Computed values

| Formula | Space group | Case | Theory | Remark | Electron affinity [eV] | lab value |
|---|---|---|---|---|---|---|
| K2InCl5·H2O (100) | Pnma | terminated by 2 H, with O, Cl and 2 Cl beneath, from the bulk band edges | DFT (r2SCAN) | - | 3.0 | - |
| SmFe3(BO3)4 | R32 | (10-11) surface, ending in O over O and Fe, from the bulk band edges | r2SCAN+U | 4f levels left out | 4.8 | - |
| Y2CuO4 (100) | Cmce | terminated by a half-occupied layer of CuO2, with Y beneath, from the bulk band edges | hybrid DFT (HSE06) | - | 4.0 | - |
| Nd3CuGeS7 (11-20) | P63 | terminated by a half-occupied layer of Cu2Ge2S2, with 2 S beneath, from the bulk band edges | hybrid DFT (HSE06) | 4f levels left out | 3.6 | - |
| CuSb6O8(SO4)2 (010) | P-1 | terminated by 2 O, with Sb beneath, from the bulk band edges | r2SCAN+rVV10 | - | 5.5 | - |
| HgGa4As4Se (11-20) | R3m | HgGa4As4Se-terminated, with HgGa4As4Se beneath, from the bulk band edges | r2SCAN+rVV10 | - | 4.6 | - |
| B1 SrSe (110) | - | terminated by a half-occupied layer of SrSe, with SrSe beneath, from the bulk band edges | hybrid DFT (HSE06) | - | 2.0 | SrSe (Fm-3m): electron affinity = 1.77 eV (temperature dependence of conductivity and thermionic emission) |
| BaAg2MgV2O8 (10-10) | P-3 | terminated by O (out of AgVO2), with AgVO (out of AgVO2) and O beneath, from the bulk band edges | hybrid DFT (HSE06) | - | 3.4 | - |
| LiN3 (31-1) | C2/m | N-terminated, with LiN beneath, from the bulk band edges | hybrid DFT (HSE06) | - | 1.6 | - |
| Ag3Sn2Ge3P6 | I-43m | (100) surface, ending in half a plane of Ge over 2 Sn, from the bulk band edges | hybrid DFT (HSE06) | - | 4.1 | - |
| NiGaCr4Se8 (100) | F-43m | terminated by a half-occupied layer of Ni, with Cr2Se4 beneath, from the bulk band edges | DFT (r2SCAN) | - | 5.0 | - |
| antifluorite Rb2S (111) | Fm-3m | Rb-terminated, with S beneath, from the bulk band edges | r2SCAN+rVV10 | - | 0.8 | - |